DFT results

According to rev-vdW-DF2, NbSn2S3Se3 (space group P3m1) (-4.5% biaxial strain in the (0001) plane) has a calculated band gap of 0.00 eV.

According to r2SCAN+D3(BJ), InGaAlAs3 (space group Imm2) has a calculated band gap of 0.99 eV.

At the PBE0 level, ordered Ge0.25Si0.75O2 (space group Pmmm) shows a calculated band gap of 6.79 eV.

According to PBEsol, Pb3S2Se (space group P31m) has a calculated band gap of 1.13 eV.

At the WC level, marcasite-type ruthenium diantimonide (+1% biaxial strain in the (001) plane) shows a calculated band gap of 0.00 eV. Experimentally, unstrained RuSb2 (marcasite, Pnnm) has a band gap of 0.29 eV (single crystal, electrical resistivity).

According to HSE06@PBE, WMoO6 (space group Pmc21) has a calculated band gap of 2.95 eV.

At the mBJ level, CdZnSnO4 (space group Imma) shows a calculated band gap of 2.47 eV.

According to GW (G0W0 from PBE), SnSi2O6 (space group C2) (on the lattice of TiSi2O6) has a calculated band gap of 6.11 eV.